- orthorhombic ZrCr2SbO8 (Cmmm): r²SCAN+U colour CIELAB (L*) 43, colour CIELAB (a*) -1, colour CIELAB (b*) -6, colour CIELAB (C*) 6
- tetragonal AuCu4Pd5 (P4/mmm): r2SCAN shear modulus 45.5 GPa, Young's modulus 125 GPa, Poisson ratio 0.38, density 11.8 g/cm³, hydrostatic bulk modulus 172 GPa, universal anisotropy index 5.3
- orthorhombic ZnCdSe2 (Pmn2_1): GW (G0W0@r²SCAN) calculated least direct gap 2.09 eV, quasiparticle weight at valence top 0.78, quasiparticle weight at conduction bottom 0.81, calculated band gap with spin-orbit coupling 2.01 eV, calculated least direct gap with spin-orbit coupling 2.01 eV; vs experiment: ZnCdSe2 (alloy, F-43m): band gap 2.1 eV (experimental value quoted from Adachi's 2009 compilation)
- tetragonal GaNi12As3 (P4/mmm): r2SCAN electrons per atom (filled shells, Ni 3d) 8.9, band centre from the Fermi level (filled shells, Ni 3d) -2.12 eV, electrons per atom (filled shells, Ga 4s) 1.3, band centre from the Fermi level (filled shells, Ga 4s) -7.72 eV, electrons per atom (filled shells, Ga 4p) 2.5, band centre from the Fermi level (filled shells, Ga 4p) -4.45 eV
- trigonal RuNiKCl6 (P312): r²SCAN+U+rVV10 field gradient Vzz (K) -1.56 ×10²¹ V/m², field gradient's asymmetry (K) 0.02, quadrupole coupling size (K) 2.28 MHz, highest NQR line (K) 1.14 MHz, field gradient Vzz (Ni) 1.16 ×10²¹ V/m², field gradient's asymmetry (Ni) 0.09
- monoclinic SnTl2Cs2Br6 (C2/m): r2SCAN r2SCAN gap without the coupling 2.84 eV
- MgNi2Sn (P63/mmc): r2SCAN energy of formation -0.2 eV/atom
- triclinic RhLa6Ge2S14 (P1): r²SCAN shifted to the HSE06 gap refractive index at 589 nm (at 13° from a) 2.69, refractive index at 589 nm (at 25° from b) 2.77, refractive index at 589 nm (at 56° from c) 2.80